Calculated properties

gamma-trititanium pentaoxide; WC; atomic volume 10.5 Å3/atom; vs experiment: volume 10.68 Å³/atom (300 K, diffraction)
triclinic C10H4N2S2 (P-1); PET-OMAD-S+D3(BJ) (machine-learned potential); atomic volume 11.7 Å3/atom; vs experiment: volume 12.78 Å³/atom (173 K, diffraction)
monoclinic Mn2SrBa3O6 (C2); MACE-MPA-0 (machine-learned potential); atomic volume 17.7 Å3/atom
trigonal Zr2HfGe2 (P3m1); PBEsol; atomic volume 21.7 Å3/atom
zinc-blende indium mononitride; TM; atomic volume 15.7 Å3/atom; vs experiment: InN (P63mc): volume 15.39 Å³/atom (diffraction)
triclinic C2H8ClN5O (P-1), at 2 gigapascals; rVV10; atomic volume 8.6 Å3/atom; vs experiment: C2H8ClN5O (P-1) at ambient pressure: volume 9.67 Å³/atom (120 K, diffraction)
trigonal Nb3TiGe2Sn2 (P3m1); OFR2; atomic volume 19.4 Å3/atom
cubic PbFeBa2O6 (Fm-3m), at 6 gigapascals; PBEsol (remark: not the ground state); atomic volume 13.2 Å3/atom
tetragonal BiIn2Sb (P-4m2); SevenNet-0+D3(BJ) (machine-learned potential); atomic volume 36.7 Å3/atom
orthorhombic AlCuNb (Imma); r²SCAN+rVV10; atomic volume 14.4 Å3/atom
trigonal GaTlSTe (P3m1), (0001) biaxial strain, ε = +1%; vdW-DF-C09; atomic volume 29.1 Å3/atom
C22H12S2 (P21); r²SCAN+D3(BJ); atomic volume 10.3 Å3/atom; vs experiment: volume 10.66 Å³/atom (293 K, diffraction)